First-principles data

We ran r²SCAN-L on Mn$_{3}$Si (Pm-3n) (remark: doubtful) and found that its cell volume per atom is 10.9 Å^3/atom. In experiments on Mn3Si (Fm-3m), the volume is 11.71 Å³/atom (diffraction).
We ran DFT (PBEsol) on Cd2Nb2S7 (C2/m) and found that its incompressibility is 27 GPa.
When AlGaCu$_{2}$Zr$_{2}$ (P-6m2) is calculated with HSE06 hybrid DFT, the density of electronic states g(E) within roughly 0.2 eV on either side of the Fermi level is 0.555 states/eV per atom.
We ran LAK on tetragonal SrC$_{2}$ (-4.5% biaxial strain parallel to (001)) and found that its cell volume per atom is 17.8 Å^3/atom. As measured, unstrained SrC2 (I4/mmm) has a volume of 19.09 Å³/atom (diffraction).
When GaAu$_{3}$La$_{2}$ (Pmm2) is calculated with HSE06 hybrid DFT, the density of electronic states g(E) within roughly 0.2 eV on either side of the Fermi level is 0.525 states/eV per atom, the Voigt–Reuss–Hill shear modulus is 26.55 GPa, the Young's modulus (Voigt–Reuss–Hill average) is 71.41 GPa, the isotropic Poisson ratio (VRH) is 0.345, the longitudinal sound speed in the polycrystalline material is 3.219 km s⁻¹ and the polycrystalline transverse sound velocity is 1.567 km s⁻¹.
We ran HSE06+D3 on O1-NiO$_{2}$ (uniaxial strain ∥ [1-100]: -0.8%) and found that its cell length a is 2.745 Å, its ρ$_{calc}$ is 4.993 g/cm³, its average nearest-neighbour interatomic distance is 1.841 Å, its distance from nickel to the closest atom in its first coordination shell is 1.841 Å, its longest Ni bond length in the first coordination shell is 1.846 Å and its average lateral strain is 0.188 %.
We ran DFT (PBEsol) on Bi$_{2}$CuAgBa$_{2}$ (P-6m2) and found that its elastic stiffness constant C$_{33}$ is 49.87 GPa, its elastic stiffness constant C$_{44}$ is 24.97 GPa, its isotropic Poisson ratio (VRH) is 0.243, its longitudinal sound speed in the polycrystalline material is 3.134 km s⁻¹, its polycrystalline transverse sound velocity is 1.826 km s⁻¹ and its elastic Debye temperature θ$_{D}$ is 192.1 K.
We ran rev-vdW-DF2 on Sn$_{2}$CaSrTeS$_{3}$ (Pm) and found that its cell volume per atom is 28.4 Å^3/atom.
When RhAuZr (I4mm) is calculated with DFT-LDA, the cell volume per atom is 16.8 Å^3/atom.
When SrLi$_{4}$As$_{2}$ (R-3m) (at the lattice parameters of Li$_{4}$SrP$_{2}$) is calculated with r²SCANh, the theoretical direct gap E$_{g}$,dir is 2.505 eV.
When Al$_{3}$In$_{4}$P$_{6}$Sb (Cm) ([001]–[010] shear strain: +1.5%) is calculated with r2SCAN meta-GGA, the theoretical band gap is 1.48 eV.
We ran r2SCAN meta-GGA on VAuS$_{2}$ (R-3m) (remark: without LO-TO splitting) and found that its highest-frequency Γ mode without LO–TO splitting is 480 1/cm.
We ran DFT (PBEsol) on AuLuF$_{6}$ (R-3) (remark: doubtful) and found that its cell length a is 5.816 Å and its unit-cell parameter c is 14.60 Å.
We ran r²SCAN+rVV10 on RhNaK$_{2}$F$_{6}$ (Fm-3m) and found that its theoretical band gap is 2.62 eV.
We ran r2SCAN meta-GGA on Ir$_{2}$Ru$_{4}$NbTa (I4/mmm) (at the lattice parameters of TaNbRu$_{4}$Ni$_{2}$) and found that its density of electronic states g(E) within roughly 0.2 eV on either side of the Fermi level is 0.838 states/eV per atom.
When GaAuTe$_{2}$ (I-42d) is calculated with r2SCAN meta-GGA, the cell volume per atom is 30.1 Å^3/atom.
We ran PET-OMat-S (machine-learned potential) on Ba$_{2}$Au$_{2}$Na$_{2}$Te$_{3}$Se (P1) and found that its Voigt–Reuss–Hill shear modulus is 8.02 GPa, its Young's modulus (Voigt–Reuss–Hill average) is 21.54 GPa, its highest Γ-point phonon frequency of the simulation cell is 211.8 1/cm, its formation energy referenced to the P2/c phases of NaAuBaSe$_{2}$ and NaAuBaTe$_{2}$ is 3.860 meV per atom, its isotropic Poisson ratio (VRH) is 0.343 and its longitudinal sound speed in the polycrystalline material is 2.465 km s⁻¹.
When TiSiC$_{2}$ (R3m) is calculated with r²SCANh, the theoretical direct gap E$_{g}$,dir is 2.224 eV.
We ran WC on rock-salt TiC (Fm-3m) and found that its density of electronic states g(E) within roughly 0.2 eV on either side of the Fermi level is 0.151 states/eV per atom and its mean magnitude of the group velocity on the Fermi surface is 5.604 10⁵ m/s.
We ran DFT (PBEsol) on PdTa$_{2}$ (I4/mmm) and found that its density of electronic states g(E) within roughly 0.2 eV on either side of the Fermi level is 0.879 states/eV per atom, its mean magnitude of the group velocity on the Fermi surface is 4.063 10⁵ m/s, its unscreened plasma energy averaged over polarisation directions is 5.847 eV, its ab-plane unscreened plasma frequency is 6.000 eV, its Drude plasma energy ħω_p along the c axis is 5.529 eV and its ρ$_{0λ}$ averaged over transport directions is 7.131 10⁻¹⁶ Ω m².
We ran DFT (PBEsol) on Ca$_{4}$BaTe$_{5}$ (C2/m) (-4.5% biaxial strain parallel to (001)) and found that its cell volume per atom is 31.3 Å^3/atom.
When LaYRhGe (Amm2) is calculated with DFT (PBEsol), the isotropic Poisson ratio (VRH) is 0.327, the longitudinal sound speed in the polycrystalline material is 4.174 km s⁻¹, the polycrystalline transverse sound velocity is 2.116 km s⁻¹ and the elastic Debye temperature θ$_{D}$ is 248.2 K.
When In$_{4}$AuPdSc$_{6}$ (I4/mmm) is calculated with SG4, the ΔE$_{f}$ is -0.61 eV/atom.
We ran HSE06 hybrid DFT on K2Li2PtO4 (C2/m) (-0.5% uniaxial strain along [001]) and found that its cell volume per atom is 12.0 Å^3/atom.
When TiTaC$_{2}$ (P4/mmm) is calculated with DFT (PBEsol), the room-temperature resistivity is 13.3 micro-ohm cm.
When rutile SnO$_{2}$ (P4$_{2}$/mnm) (uniaxial strain ∥ [001]: -2%) is calculated with r2SCAN meta-GGA, the cell length a is 4.800 Å, the unit-cell parameter c is 3.144 Å, the ρ$_{calc}$ is 6.911 g/cm³, the average nearest-neighbour interatomic distance is 2.054 Å, the distance from tin to the closest atom in its first coordination shell is 2.054 Å and the longest Sn bond length in the first coordination shell is 2.071 Å. Experiment gives unstrained SnO2 (P42/mnm) a = 4.74 Å. Experiment gives unstrained SnO2 (cassiterite, P42/mnm) a density of 6.993 g/cm³.
When Al$_{3}$ScN$_{4}$ (Amm2) is calculated with r2SCAN meta-GGA, the cell length a is 3.174 Å, the length of lattice vector b is 6.389 Å, the unit-cell parameter c is 9.013 Å, the ρ$_{calc}$ is 3.306 g/cm³, the average nearest-neighbour interatomic distance is 1.915 Å and the distance from scandium to the closest atom in its first coordination shell is 2.023 Å.
We ran r2SCAN meta-GGA on zinc-blende MgTe and found that its cell volume per atom is 33.8 Å^3/atom. Experiment gives MgTe (P63mc) a volume of 33.00 Å³/atom (diffraction).
We ran DFT (PBEsol) on AuScS$_{2}$ (R3m) and found that its ΔE$_{f}$ is -1.12 eV/atom.
When AuAgBaSe$_{2}$ (Cmme) is calculated with PET-OMAD-S (machine-learned potential), the Voigt–Reuss–Hill shear modulus is 14.10 GPa, the Young's modulus (Voigt–Reuss–Hill average) is 38.73 GPa, the isotropic Poisson ratio (VRH) is 0.374, the longitudinal sound speed in the polycrystalline material is 2.929 km s⁻¹, the polycrystalline transverse sound velocity is 1.315 km s⁻¹ and the elastic Debye temperature θ$_{D}$ is 152.2 K.
When BaPt2Zn2 (I4/mmm) is calculated with SevenNet-0 (machine-learned potential), the cell volume per atom is 21.3 Å^3/atom.
We ran r2SCAN meta-GGA on RbHgP (P4/nmm) and found that its ΔE$_{f}$ is -0.21 eV/atom.